* AlBN2 (P-4m2, #115), (001) plane strained biaxially by -1%: r2SCAN a-axis length 2.769 Å, c-axis lattice parameter 8.250 Å, ρ_calc 3.454 g/cc, avg. NN distance r_NN 1.705 Å, shortest bond length from N to its first coordination sphere 1.633 Å, d_max from N to its first coordination shell 1.831 Å
* AlN, +1% uniaxial strain parallel to [0001]: r2SCAN a-axis length 3.099 Å, c-axis lattice parameter 5.025 Å, ρ_calc 3.257 g/cc, avg. NN distance r_NN 1.889 Å, shortest bond length from N to its first coordination sphere 1.889 Å, d_max from N to its first coordination shell 1.907 Å; vs experiment: unstrained AlN (2H, P63mc): a = 3.114, c = 4.986 Å; unstrained AlN (wurtzite, P63mc): density = 3.25 g/cm³ (300 K)
* Sc2S2Se (Immm): r2SCAN a-axis length 3.767 Å, b lattice parameter 5.120 Å, c-axis lattice parameter 11.86 Å, ρ_calc 3.382 g/cc, avg. NN distance r_NN 2.594 Å, shortest bond length from Sc to its first coordination sphere 2.567 Å
* Hf2ZrS2Se4 (C2/m, #12), (001) plane strained biaxially by -2%: r²SCAN+D3(BJ) a-axis length 13.60 Å, b lattice parameter 3.649 Å, c-axis lattice parameter 8.959 Å, ρ_calc 6.418 g/cc, avg. NN distance r_NN 2.603 Å, shortest bond length from Hf to its first coordination sphere 2.528 Å
* RbHS (Cmcm), at 3 GPa: r2SCAN a-axis length 4.966 Å, b lattice parameter 6.139 Å, c-axis lattice parameter 8.489 Å, ρ_calc 3.043 g/cc, avg. NN distance r_NN 1.934 Å, shortest bond length from Rb to its first coordination sphere 3.114 Å
* TiMoSi2 (Pmm2, #25): PBEsol a-axis length 3.066 Å, b lattice parameter 3.998 Å, c-axis lattice parameter 4.660 Å, ρ_calc 5.813 g/cc, avg. NN distance r_NN 2.600 Å
* Sc2Co3Ga (R-3m, #166), under an applied pressure of 5 GPa: r2SCAN a-axis length 4.953 Å, c-axis lattice parameter 11.39 Å, ρ_calc 6.928 g/cc, avg. NN distance r_NN 2.508 Å, shortest bond length from Ga to its first coordination sphere 2.376 Å, d_max from Ga to its first coordination shell 2.376 Å
* YCuOSe (P4/nmm, #129), under an applied pressure of 5 GPa: HSE06 a-axis length 3.827 Å, c-axis lattice parameter 8.542 Å, ρ_calc 6.568 g/cc, avg. NN distance r_NN 2.346 Å; vs experiment: YCuOSe (tetragonal layered LaCuOS-type, P4/nmm) at ambient pressure: a = 3.879, c = 8.731 Å (powder XRD)
* LaCoSi (P4/nmm): r2SCAN (remark: doubtful: the cells may be in different spin or electronic states, so their differences needn't come from the stated change) a-axis length 4.064 Å, c-axis lattice parameter 7.339 Å, avg. NN distance r_NN 2.552 Å; vs experiment: a = 4.083, c = 7.194 Å
* InAlSe2 (Pnma): PBEsol a-axis length 7.920 Å, b lattice parameter 3.835 Å, c-axis lattice parameter 13.83 Å, ρ_calc 4.740 g/cc, avg. NN distance r_NN 2.522 Å
* GeSi7 (P-4m2), -1.5% uniaxial strain along [001]: r2SCAN a-axis length 3.881 Å, c-axis lattice parameter 10.76 Å, ρ_calc 2.758 g/cc, avg. NN distance r_NN 2.357 Å, shortest bond length from Ge to its first coordination sphere 2.383 Å, d_max from Ge to its first coordination shell 2.383 Å
* TaAg2Cu3 (P4mm, #99), under an applied pressure of 4 GPa: r2SCAN a-axis length 2.789 Å, c-axis lattice parameter 10.88 Å, ρ_calc 11.53 g/cc, avg. NN distance r_NN 2.597 Å, shortest bond length from Ag to its first coordination sphere 2.674 Å, d_max from Ag to its first coordination shell 3.235 Å
* ordered Sn0.5Ge1.5C (P3m1, #156), under an applied pressure of 5 GPa: r2SCAN a-axis length 3.551 Å, c-axis lattice parameter 8.924 Å, ρ_calc 6.144 g/cc, avg. NN distance r_NN 2.025 Å, shortest bond length from Ge to its first coordination sphere 1.952 Å, d_max from Ge to its first coordination shell 2.133 Å
* Au2Al (Cmc2_1, #36): r2SCAN a-axis length 3.377 Å, b lattice parameter 8.894 Å, c-axis lattice parameter 6.883 Å, ρ_calc 13.52 g/cc, avg. NN distance r_NN 2.657 Å
* Sr2Hf3S8 (C2/m, #12), under an applied pressure of 2 GPa: r2SCAN a-axis length 14.12 Å, b lattice parameter 7.475 Å, c-axis lattice parameter 6.426 Å, ρ_calc 4.992 g/cc, avg. NN distance r_NN 2.562 Å, shortest bond length from S to its first coordination sphere 2.471 Å
* Sr2AgCuS4 (C2/m, #12): r2SCAN a-axis length 8.149 Å, b lattice parameter 11.14 Å, c-axis lattice parameter 4.228 Å, ρ_calc 4.111 g/cc, avg. NN distance r_NN 2.471 Å, interaxial angle β in the conventional cell 90.92 deg
* epsilon-Bi2O3: r2SCAN (remark: doubtful: two programs disagree under PBEsol) a-axis length 5.113 Å; vs experiment: a = 4.955, b = 12.73, c = 5.585 Å (293 K, diffraction, on the paper's own axes)
* zinc-blende BeSe (F-43m), -2.4% biaxial strain in the (111) plane: r2SCAN a-axis length 5.101 Å, ρ_calc 4.405 g/cc, avg. NN distance r_NN 2.200 Å, shortest bond length from Se to its first coordination sphere 2.200 Å, d_max from Se to its first coordination shell 2.236 Å, strain along the (111) plane normal 0.945 %; vs experiment: unstrained BeSe (sphalerite, F-43m): a = 5.13 Å, density = 4.315 g/cm³
* ordered Mg0.4Cd0.6S (Imm2, #44): r2SCAN a-axis length 4.095 Å, b lattice parameter 20.48 Å, c-axis lattice parameter 5.785 Å, ρ_calc 3.739 g/cc, avg. NN distance r_NN 2.486 Å, shortest bond length from Cd to its first coordination sphere 2.537 Å
* Hf2ZrS3Te3 (P3m1, #156): rVV10 a-axis length 3.822 Å, c-axis lattice parameter 19.12 Å, ρ_calc 6.367 g/cc, avg. NN distance r_NN 2.730 Å
* tetragonal scheelite BiVO4, (001) plane strained biaxially by +2%: r2SCAN a-axis length 5.224 Å, c-axis lattice parameter 11.38 Å, ρ_calc 6.930 g/cc, avg. NN distance r_NN 1.850 Å, shortest bond length from O to its first coordination sphere 1.729 Å, d_max from O to its first coordination shell 1.729 Å; vs experiment: unstrained BiVO4 (pucherite, Pbcn): density = 6.57 g/cm³; unstrained BiVO4 (tetragonal scheelite type, I41/a): a = 5.147, c = 11.722 Å
* TaAu (Pmmn, #59): r2SCAN a-axis length 3.138 Å, b lattice parameter 3.701 Å, c-axis lattice parameter 6.033 Å, ρ_calc 17.91 g/cc, avg. NN distance r_NN 2.835 Å
* rhombohedral Sb2Te3, -1.6% uniaxial strain parallel to [1-100]: r²SCAN+D3(BJ) a-axis length 4.233 Å, c-axis lattice parameter 31.15 Å, ρ_calc 6.389 g/cc, avg. NN distance r_NN 3.016 Å, shortest bond length from Te to its first coordination sphere 2.981 Å, d_max from Te to its first coordination shell 3.159 Å; vs experiment: unstrained Sb2Te3 (R-3m): a = 4.271, c = 30.459 Å (single crystal, single-crystal XRD), density = 6.5 g/cm³ (300 K)
* TiTaCu (P4/nmm), at 9 GPa: r2SCAN a-axis length 3.152 Å, c-axis lattice parameter 8.878 Å, ρ_calc 11.01 g/cc, avg. NN distance r_NN 2.637 Å, shortest bond length from Cu to its first coordination sphere 2.547 Å, d_max from Cu to its first coordination shell 2.615 Å